Calculated properties

Compound & Space group & Case & measured & Functional & Remark & Computed energy band gap [eV] \\
\hline
ordered AgInSe$_{1.75}$S$_{0.25}$ & R3m & in the unit cell of Ag$_{4}$Bi$_{4}$Se$_{7}$S & - & DFT (PBEsol) & - & 0.00 \\
ordered Si$_{0.5}$Ge$_{0.5}$ & P$\bar{6}$m2 & -1.6% isotropic strain within the (0001) plane & Si0.5Ge0.5 (alloy, amorphous): optical gap = 1.45 eV (film, hydrogenated a-Si,Ge:H, about 50 at.% Ge, glow discharge, Tauc plot) & DFT (PBE) & - & 0.22 \\
C & Fd-3m & at 4 GPa & C (diamond, Fd-3m) at ambient pressure: band gap = 5.48 eV (0 K) & DFT-LDA & - & 4.14 \\
gallium aluminum arsenide (Ga$_{5}$AlAs$_{6}$) & R3 & - & - & HSE06@PBE & - & 1.35 \\
HfZr2TiO8 & C222 & +3.6% biaxial strain in the (001) plane, other dimensions held & - & DFT (r2SCAN) & - & 3.31 \\
ferroelectric NbLiO$_{3}$ & R3c & - & band gap = 4.0 eV (trigonal) & rSCAN & - & 3.91 \\
ordered GeS$_{0.5}$Se$_{0.5}$ & Pmn2$_{1}$ & - & GeS0.5Se0.5 (alloy, Pnma): band gap = 1.28 eV (optical absorption) & hybrid DFT (HSE06) & - & 1.35 \\
AlSi$_{2}$TaO$_{8}$ & I$\bar{4}$m2 & in the unit cell of ScSi$_{2}$TaO$_{8}$ & - & LAK & - & 4.46 \\
ordered SrZr$_{0.5}$Hf$_{0.5}$O$_{3}$ & P4mm & - & - & HSE06@PBE & - & 5.39 \\
2H-SiC & P63mc & - & band gap = 3.2 eV (2H) & DFT (PBE) & - & 2.28 \\
GeSiN2O & P21 & - & - & HSEsol & - & 5.16 \\
strontium aluminum lead oxide (SrAl$_{2}$PbO$_{6}$) & R32 & - & - & SCAN & doubtful: the gap is so narrow that the bands may be crossed or inverted & 0.11 \\